Simulation summary

| Formula | Symmetry | Case | measured | Method | Remark | Result |
|---|---|---|---|---|---|---|
| FeCl2 | - | sheet, two layers, parallel, Cl over Fe | - | LDA | - | WF 5.70 eV |
| MgZnC (magnesium zinc carbide) | F-43m, cubic | 1 + 1 superlattice | - | r2SCAN | - | electron band mass 0.10 m0 |
| HfZrNi2Au2Si4 | P-4m2, tetragonal | 2 + 2 superlattice | - | HSE06 | - | volume per atom 15.1 Å³ per atom |
| Au2Cu intermetallic | Cmcm, orthorhombic | - | - | mBEEF | doubtful: it includes the strain energy of another functional's geometry | formation energy per atom -0.07 eV/atom |
| Ni4SnBiSb2 | Pmm2 | 2 + 2 superlattice | - | r2SCAN | - | calculated density 9.812 g cm⁻³; mean nearest-neighbour distance 2.591 Å; a-axis lattice constant 3.585 Å; lattice constant b 3.914 Å; unit-cell edge length c 19.44 Å; average distance from Sn to its 7 nearest neighbors 2.709 Å |
| wurtzite MgS | P63mc | - | MgS (Fm-3m): volume 17.61 Å³/atom (diffraction) | PBEsol | - | volume per atom 22.5 Å³ per atom |
| Ni3GaTe2 (nickel gallium telluride) | - | 2D sheet, two layers, turned 180°, Te over Te | - | rMS-RPBEl | - | D(E) averaged from about 0.2 eV below to about 0.2 eV above EF 0.589 states/eV per atom |
| ordered TaMo1.5W1.5 | Pmmm, orthorhombic | 1 + 1 superlattice | - | PET-OMAD-S (machine-learned potential) | - | bulk modulus 254 GPa |